DFT results

wurtzite cadmium selenide, (10-10) facet, 11.2-Å-thick slab / PBE+D4 / calculated smallest direct gap 1.206 eV; vs observed: bulk CdSe (P63mc): band gap 1.74 eV (300 K)
Hf3S5Te (R3), sheet, 2 layers / HSE06@PBE / calculated smallest direct gap 2.127 eV
As1 Ga2 N1 (R3m), (11-20) facet, 5.4-Å-thick slab / DFT (r2SCAN) / calculated smallest direct gap 0.858 eV
scheelite-type lead(II) molybdate, (001) facet, 6.0-Å-thick slab / B3LYP / calculated smallest direct gap 4.765 eV
Al1 Ga1 O3 (R-3), (11-20) facet, 9.9-Å-thick slab / DFT (PBE) / calculated smallest direct gap 2.182 eV; vs observed: Al1 Ga1 O3 (alloy, R-3c): band gap 6.45 eV (film, XPS energy-loss onset)
CsI3 (cesium triiodide) (Pnma), (001) facet, 5.0-Å-thick slab / HSE06@PBE / calculated smallest direct gap 3.022 eV; vs observed: bulk CsI3 (Pnma): band gap 1.79 eV (single crystal)
Te8S (C2), (100) surface, 7.4 Å film / HSE06@PBE / calculated smallest direct gap 1.299 eV
Mo1 Se1 Te1 (P-3m1) / GLLB-SC / calculated smallest direct gap 1.437 eV